Computed values

PBE run on HfTiN (Cmmm), neutral antisite titanium on the hafnium sublattice (TiHf), supercell of 24 atoms finished: density of states within about 0.4 eV of the Fermi energy = 0.506 states/eV per atom
PBE+SOC run on ZrSeTe, yttrium on the zirconium site (YZr) in a sheet, 14.3% Y substitution finished: density of states within about 0.4 eV of the Fermi energy = 0.204 states/eV per atom
PBE+D3(BJ) run on MoVS4 (P-6m2) finished: density of states within about 0.4 eV of the Fermi energy = 0.293 states/eV per atom, spin polarization around the Fermi energy = -19.10 %, maximum spin magnetic moment on a single atom = 0.693 Bohr magnetons
vdW-DF run on beta-BaZn2As2 finished: density of states within about 0.4 eV of the Fermi energy = 0.039 states/eV per atom
PBE run on HfZrNbN3 (Imm2) finished: density of states within about 0.4 eV of the Fermi energy = 0.347 states/eV per atom
LAK run on TaNb2N3 (P-6m2), neutral antisite niobium on the tantalum sublattice (NbTa), supercell of 24 atoms finished: density of states within about 0.4 eV of the Fermi energy = 0.069 states/eV per atom
PBEsol run on Ti3NbC4 (Pm-3m) finished: density of states within about 0.4 eV of the Fermi energy = 0.247 states/eV per atom, Voigt–Reuss–Hill shear modulus = 200.4 GPa, Hill-averaged Young's modulus = 486.6 GPa, Poisson's ratio (Hill) = 0.214, v_L (polycrystal) = 9.754 km s⁻¹, speed of sound (shear waves, polycrystal) = 5.886 km s⁻¹ [experiment: Ti0.75Nb0.25C (alloy, Fm-3m): Young's modulus 497 GPa (nanoindentation)]
PBEsol run on CrFeB4 (P-6m2) finished: density of states within about 0.4 eV of the Fermi energy = 0.465 states/eV per atom
PBE+D3(BJ) run on NbMo3S7Se (P3m1), neutral Nb-on-Mo antisite (site 2 of 3), 36-atom cell (remark: doubtful) finished: density of states within about 0.4 eV of the Fermi energy = 0.282 states/eV per atom
PBE+D3(BJ) run on In4AlB3Sb4As4 (Imm2) finished: density of states within about 0.4 eV of the Fermi energy = 0.171 states/eV per atom
PBEsol run on Ni3Fe (P4/mmm), gallium on the iron site (GaFe), 25% Ga-doped, under +2.4% (001) epitaxial strain finished: density of states within about 0.4 eV of the Fermi energy = 0.855 states/eV per atom, spin polarization around the Fermi energy = -46.24 %, net μ_spin per cell = 14.43 Bohr magnetons, maximum spin magnetic moment on a single atom = 2.797 Bohr magnetons
WC run on Ge2PbC3 (P3m1), tin on the germanium site (SnGe) (site 2 of 2), 1-in-8 replacement finished: density of states within about 0.4 eV of the Fermi energy = 0.164 states/eV per atom